Simulation summary

Calculations on a Pb substitutional on Mn in L21 MnCo2Al (12.5% Pb substitution) with SOGGA yield a D(E) averaged from about 0.4 eV below to about 0.4 eV above E_F of 0.637 states/eV per atom, a degree of spin polarisation around E_F of 61.30 %, a M_tot per cell of 29.06 μ_B and a largest local spin magnetic moment μ_spin of 2.759 μ_B.
With r2SCAN+SOC, we obtain for neutral Ir on the W site in NbWIr2 (Pmmm) (32-atom supercell, referenced to the pure elements) (remark: doubtful: it includes the strain energy of another functional's geometry) a formation enthalpy of -0.26 eV.
With r2SCAN+SOC, we obtain for the (100) surface plane of HfZn8 (I4/mmm) (8.3 Å slab) a work function of 4.35 eV.
With DFT-PBEsol, we obtain for a neutral vacancy on the Te sublattice (next to 3 Ag and 3 Sb) in AgSbTe2 (P-3m1) (36-atom supercell) a D(E) averaged from about 0.4 eV below to about 0.4 eV above E_F of 0.420 states/eV per atom.
Calculations on a neutral vacancy on the Ti sublattice in TiPd9Al2 (P4/mmm) (48-atom supercell, referenced to the pure elements) with DFT-r2SCAN (remark: doubtful) yield a formation enthalpy of 3.75 eV.
With r2SCAN+rVV10, we obtain for Ni substituting for Fe (site 1 of 2) in Fe3O4 (Amm2) (1 in 18) a D(E) averaged from about 0.4 eV below to about 0.4 eV above E_F of 0.253 states/eV per atom, a degree of spin polarisation around E_F of -1.42 %, a M_tot per cell of 2.007 μ_B and a largest local spin magnetic moment μ_spin of 3.909 μ_B.
With PBEsol+D3, we obtain for Zn2SnSe2S2 (P2) an energy at which optical absorption first reaches 10 per micrometre of 2.202 eV, a 589 nm reflectivity of 26.72 %, a 589 nm refractive index of 3.081, an optical constant k at λ = 589 nm of 0.404, a 193 nm refractive index of 2.233 and an optical constant k at λ = 193 nm of 2.092.
With PBEsol+SOC, we obtain for a (010) slab of PbS2 (~10 Å thick) an IP of 4.28 eV.
Calculations on the (010) surface plane of MgNi5P2 (Immm) (9.6 Å slab) with DFT-PBEsol yield a D(E) averaged from about 0.2 eV below to about 0.2 eV above E_F of 0.541 states/eV per atom.
With HISS, we obtain for the (100) surface plane of YIr4Ge6 (I-42m) (9.9 Å slab) a D(E) averaged from about 0.2 eV below to about 0.2 eV above E_F of 0.252 states/eV per atom.
Calculations on an In substitutional on Ge in Ti4GeN3 (P63/mmc) (25% In substitution) with DFT-r2SCAN yield an a-axis lattice constant of 3.011 Å, a length of lattice vector c of 22.98 Å, a ⟨d⟩ from the doped site to its 12 NNs of 2.993 Å and a relative change in mean atomic volume of 1.622 %.
Calculations on RuCuZn2 (Fm-3m) with DFT-PBEsol yield a C44 of 103.8 GPa and a ν_H of 0.355.
Calculations on ScTiCu4GaAl (P4/mmm) with DFT-HSE06 yield a D(E) averaged from about 0.4 eV below to about 0.4 eV above E_F of 0.232 states/eV per atom.
Calculations on neutral Nb on the Ir site in Nb2Mo4IrAl (Pm) (32-atom supercell, referenced to the pure elements) with DFT-r2SCAN yield a formation enthalpy of 1.13 eV.
With PBEsol+DMFT, we obtain for MgFe3C (R-3m) a largest paramagnetic-state d-shell local moment at long times of 1.034 μ_B and a largest instantaneous d-shell moment m_inst of 1.948 μ_B.
With PET-OMat-S (machine-learned potential), we obtain for V3Cr (C2/m) a volume of 12.9 A^3/atom.
With DFT-HSE06, we obtain for the (11-20) surface plane of CrMoCN (P3m1) (4.2 Å slab) (remark: doubtful: it includes the strain energy of another functional's geometry) a surface energy γ of 3.14 J m-2.
Calculations on the (100) surface plane of HgZnS2 (Pna21) (10.2 Å slab) with DFT-r2SCAN yield an IP of 6.01 eV.
Calculations on the (001) surface of TiGe (Cmcm) (12.8 Å film) with DFT-r2SCAN yield a work function of 3.98 eV.
Calculations on Sr4Pt2Pd (R-3m) with DFT-PBEsol yield a volume of 27.3 A^3/atom.
Calculations on the (100) surface plane of CuZn3Ga (Cmcm) (8.6 Å slab) with PET-OMat-S (machine-learned potential) yield a surface energy γ of 0.71 J m-2.
With DFT-r2SCAN, we obtain for Nb4GaC3 (P63/mmc) an enthalpy of formation of -0.70 eV/atom.
With rVV10, we obtain for Br substituting for Te (site 2 of 4) in InGa7Te4S4 (P3m1) (1 in 12) an energy of substitution of -0.27 eV.
Calculations on β-GaS (P63/mmc) with MS-PBEl yield a computed max. energy gap near E_F of 1.947 eV and a computed occupied-unoccupied gap of 1.947 eV. When it is measured, the band gap is 2.53 eV (beta polytype, hexagonal, 300 K, photomodulated reflectance).
Calculations on a two-dimensional crystal of KSnFBr2 (P21/m) (thickness of 2 layers) with vdW-DF2 yield an E_vac − E_CBM of 3.27 eV.
Calculations on Ta substituting for Bi in Bi4Ge3O12 (I-43d) (1 in 8) with DFT-PBEsol yield a computed max. energy gap near E_F of 2.296 eV and a computed occupied-unoccupied gap of 0.000 eV. Measurements on undoped Bi4Ge3O12 (eulytite, I-43d) find a band gap of 4.1 eV (298 K, approximate).
Calculations on the (110) surface of Fr2NiCl6 (Fm-3m) (10.9 Å film) with DFT-r2SCAN yield a surface energy γ of 0.13 J m-2.
With HISS, we obtain for the (11-20) surface of Fe2Co3Pd3 (P3m1) (5.3 Å film) a work function of 4.50 eV.
Calculations on Ni2CuIn2 (P-3m1) with DFT-PBEsol yield a D(E) averaged from about 0.4 eV below to about 0.4 eV above E_F of 0.590 states/eV per atom.
With DFT-r2SCAN, we obtain for YPdGa2Al4 (P4/mmm) an a-axis lattice constant of 4.171 Å, a length of lattice vector c of 8.310 Å, a mass per unit volume of 5.086 g/cm³, a nearest-neighbor distance averaged over all atoms of 2.578 Å and a mean separation ⟨d⟩ between palladium and its 8 closest neighbors of 2.529 Å.
Calculations on VSnS4 (P2/c) with r2SCAN+D3(BJ) yield a D(E) averaged from about 0.4 eV below to about 0.4 eV above E_F of 0.224 states/eV per atom, a degree of spin polarisation around E_F of 91.19 % and a largest local spin magnetic moment μ_spin of 1.072 μ_B.
Calculations on the (110) surface plane of Sc5Ru4Au (P4/mmm) (6.8 Å slab) with r2SCAN+SOC yield a work function of 4.14 eV.